Computed values

DFT (r2SCAN) run on Cs₃Rb₂CuSb₂ [R3̄m] finished: cell volume per atom = 42 Å3/atom
hybrid DFT (HSE06) run on Ga₂At₃ [I4₁/amd], ε_biax = -0.75% in the (110) plane finished: cell volume per atom = 37 Å3/atom
PET-OMAD-S (machine-learned potential) run on CGe₈Si₃ [P3m1] finished: cell volume per atom = 20 Å3/atom
DFT (r2SCAN) run on cubic BP, uniaxial strain ε = -2% along [110] finished: cell volume per atom = 11 Å3/atom [experiment: unstrained BP (F-43m): volume = 11.77 Å³/atom (diffraction)]
PET-OMat-S (machine-learned potential) run on Y₂GaAlC [P4/mmm] finished: cell volume per atom = 19 Å3/atom
r²SCAN+rVV10 run on Au₂In₂Sb [P3̄m1] finished: cell volume per atom = 24 Å3/atom
hybrid DFT (HSE06) run on In₂TaAlB₈ [P6/mmm] finished: cell volume per atom = 11 Å3/atom
PET-OMAD-S+D3(BJ) (machine-learned potential) run on B1 AlN, ε_biax = -0.5% in the (111) plane finished: cell volume per atom = 8 Å3/atom [experiment: unstrained AlN (P63mc): volume = 10.43 Å³/atom (diffraction)]